First-principles data

Crystal & Space group & Theory & Volume per atom [Å³/atom] & expt. \\
\hline
FeGe(OH)6 & P1 & PBEsol & 7.3 & - \\
Ni$_2$ZrAl intermetallic & No. 225 & RPBE & 14.7 & - \\
bowieite (Rh$_2$S$_3$) & - & MACE-MPA-0 (a learned potential that was trained on PBE), at its own relaxed structure and not DFT's & 16.3 & volume = 15.54 Å³/atom (diffraction) \\
Na$_2$SiO$_3$ & No. 36 & PET-OMat (a learned potential that was trained on PBE), at its own relaxed structure and not DFT's & 13.3 & volume = 12.58 Å³/atom (diffraction) \\